Pt9La2Ca (R-3m)
functional: DFT-r2SCAN
cell volume per atom: 19.1 A^3/atom

Zn5Au4Co (P4/mmm)
functional: DFT-r2SCAN
cell volume per atom: 14.9 A^3/atom

Al3Ti2Hf2 (P6/mmm)
functional: DFT-r2SCAN
cell volume per atom: 17.6 A^3/atom

Al2Ba5As6 (Pbam)
functional: r²SCAN+rVV10
cell volume per atom: 30.7 A^3/atom

SnZnK2Se4 (I-42m)
functional: r²SCAN+rVV10
cell volume per atom: 26.7 A^3/atom

CrGaIn2Cl6 (R-3)
functional: r²SCAN+U+rVV10
cell volume per atom: 26.0 A^3/atom

Cr3Mn (P4/mmm)
functional: DFT-r2SCAN
cell volume per atom: 13.5 A^3/atom

K3SiS3 (C2/m)
functional: r²SCAN+rVV10
cell volume per atom: 26.8 A^3/atom

Hg2PaF6 (P-31m)
functional: DFT-r2SCAN
cell volume per atom: 17.9 A^3/atom

W2GdTlO8 (C2/c)
functional: DFT-r2SCAN
cell volume per atom: 13.6 A^3/atom

Cr2LuKO8 (P-3m1)
functional: DFT-r2SCAN
cell volume per atom: 17.0 A^3/atom

PtScSr (P4/nmm)
functional: DFT-r2SCAN
cell volume per atom: 27.1 A^3/atom

InCa2SrO (P4/mmm)
functional: r²SCAN+rVV10
cell volume per atom: 24.4 A^3/atom

Na3GaP2O8 (P-1)
functional: DFT-r2SCAN
cell volume per atom: 12.1 A^3/atom
expt.: volume = 12.20 Å³/atom (293 K, diffraction)

RuTa3 (Pm-3n)
functional: DFT-r2SCAN
cell volume per atom: 16.9 A^3/atom

Pt6RuNi5 (Immm)
functional: DFT-r2SCAN
cell volume per atom: 13.4 A^3/atom

C7H4N2O2Se (P2_1)
functional: r²SCAN+rVV10
cell volume per atom: 11.6 A^3/atom
expt.: volume = 12.51 Å³/atom (273 K, diffraction)

InAg6Mg (Amm2)
functional: DFT-r2SCAN
cell volume per atom: 17.9 A^3/atom

Hf6RuAs2 (P-62m)
functional: DFT-r2SCAN
cell volume per atom: 19.2 A^3/atom

Y2NbB6 (P6/mmm)
functional: DFT-r2SCAN
cell volume per atom: 11.0 A^3/atom

ordered Rb1.5K0.5PdAs (Pm)
functional: r²SCAN+rVV10
cell volume per atom: 29.3 A^3/atom

NpMg2LiO6 (R3)
functional: DFT-r2SCAN
cell volume per atom: 11.4 A^3/atom

U2AcRb3Te6 (C2/m)
functional: r²SCAN+rVV10
cell volume per atom: 40.5 A^3/atom

AuPt6Pd5 (Immm)
functional: DFT-r2SCAN
cell volume per atom: 15.3 A^3/atom